Q: What does PBE give for FeAsO4 [Cmcm, orthorhombic]?
A: The largest spin moment on one atom is 3.962 μB.
Measurements on FeAsO4 (P21/c) find an ordered moment of 4.01 μB (for Fe, 4.2 K, time-of-flight neutron powder diffraction).